[DFT-HSE06] Na2BrI [R-3m]: cell volume per atom = 30 Å³ per atom
[DFT-r2SCAN] Mg2Cu2PAs [P-6m2]: near-Fermi-level density of states (DOS, window half-width ≈ 0.2 eV) = 0.078 states/eV per atom
[DFT-HSE06] MgZr2Pt4Zn [R-3m], R-3m order with 50% unlike pairs (remark: doubtful: it includes the strain energy of another functional's geometry): energy relative to the R-3m ordering with 100% unlike pairs = 32.45 meV per atom
[DFT-HSE06] rhombohedral CdSnO3, -2% uniaxial strain along [11-20]: theoretical band gap E_g = 2.9 eV; vs experiment: unstrained CdSnO3 (ilmenite, R-3): band gap 3.07 eV
[OFR2] Mg2Al [Pnma]: cell volume per atom = 20 Å³ per atom
[TASK] TiSnPtTe6 [R3]: theoretical band gap E_g = 0.0 eV
[DFT-r2SCAN] Ba2InTe4 [P21/m]: cell volume per atom = 39 Å³ per atom
[DFT-HSE06] Na2TlAsO4 [I-42m], on the lattice of Na2TlPO4: theoretical band gap E_g = 4.4 eV
[HISS] NpI3, atomically thin sheet: electron affinity = 3.7 eV
[N12] Fe2CoB2 [Immm], at 15 GPa: net magnetization = 0.7 μB per atom
[DFT (LDA)] Ga3AlN4 [Cm]: theoretical band gap E_g = 2.5 eV; vs experiment: Ga3AlN4 (alloy, P63mc): band gap 3.95 eV (film, 106 nm, 300 K, spectroscopic ellipsometry)
[SCAN+rVV10] WMoSi3C5 [R3m]: theoretical band gap E_g = 0.0 eV
[SCAN+rVV10] fcc Ar [Fm-3m], +1.6% biaxial strain in the (111) plane: cell volume per atom = 34 Å³ per atom
[PET-OMAD-S (machine-learned potential)] Pt5ZnP [P4/mmm], at 10 GPa: cell volume per atom = 14 Å³ per atom
[DFT-PBEsol] Mg3Ga2O6 [R3m] (remark: without LO-TO splitting): highest phonon wavenumber at q = 0 (without LO–TO splitting) = 680 cm-1
[DFT-HSE06] NbMo5 [Cmmm]: B_0 = 270 GPa
[DFT (LDA)] B2AsBi [R3m], +1% uniaxial strain along [11-20]: theoretical band gap E_g = 0.2 eV
[DFT-r2SCAN] anti-CdCl2-type Y2C, +0.75% biaxial strain in the (10-10) plane: lattice parameter c = 18.50 Å, mass density = 4.486 g cm⁻³, average nearest-neighbor distance ⟨d_NN⟩ = 2.483 Å, smallest first-neighbour distance of carbon = 2.483 Å, longest C–X distance (X = first-shell neighbor) = 2.496 Å, (10-10) out-of-plane strain = -0.344 %; vs experiment: unstrained Y2C (R-3m): a = 3.616, c = 17.965 Å
[DFT-r2SCAN] Co3PdGe4 [C2/m]: cell volume per atom = 14 Å³ per atom
[PET-OMat-S (machine-learned potential)] HgZnS2 [P63mc]: heat of formation = -0.4 eV/atom
[RPA@r2SCAN] NbC [Immm]: heat of formation = -0.7 eV/atom; vs experiment: NbC (NaCl type, Fm-3m): formation enthalpy -33 kcal/mol (298 K)
[PBEsol+SOC] CoNi2Pd [P4/mmm]: near-Fermi-level density of states (DOS, window half-width ≈ 0.2 eV) = 1.140 states/eV per atom, highest spin magnetic moment among all atomic sites = 1.763 μB, largest orbital moment magnitude on any atom = 0.078 μB
[PBEsol+D3(BJ)] In3Al3P2As4 [P3m1], -1.5% biaxial strain in the (0001) plane: m_h* (harmonic average over directions) = 0.174 m₀
[OFR2] AuPd3 [Cmmm], at 3 GPa: theoretical band gap E_g = 0.0 eV
[vdW-DF-cx] ReIr8 [I4/mmm]: near-Fermi-level density of states (DOS, window half-width ≈ 0.2 eV) = 0.743 states/eV per atom
[DFT-PBEsol] AuNiCo6In4 [P3m1]: near-Fermi-level density of states (DOS, window half-width ≈ 0.4 eV) = 1.169 states/eV per atom, spin polarization around the Fermi energy = -58.28 %, highest spin magnetic moment among all atomic sites = 1.761 μB
[DFT-HSE06] KBiSTe [P21/m]: energy relative to the R3m ordering with 33% unlike pairs = 9.016 meV per atom
[DFT (LDA)] Ti3Ir [P4/mmm]: frequency of the lowest Γ-point optical mode (negative values denote imaginary frequencies) = 158.3 cm-1
[HSE12] Ni5GaP [P4/mmm]: theoretical band gap E_g = 0.0 eV
[DFT-r2SCAN] Y3ScO6 [R3], -1.6% uniaxial strain along [0001]: effective mass of electrons = 0.73 m₀
[DFT-PBEsol] BaCaNH [P63mc], +2.4% uniaxial strain along [0001], other dimensions held (remark: doubtful: two programs disagree under PBEsol): effective mass of electrons = 3.91 m₀
[DFT-HSE06] Hf2O3 [C2/m], -0.75% uniaxial strain along [010]: theoretical band gap E_g = 0.0 eV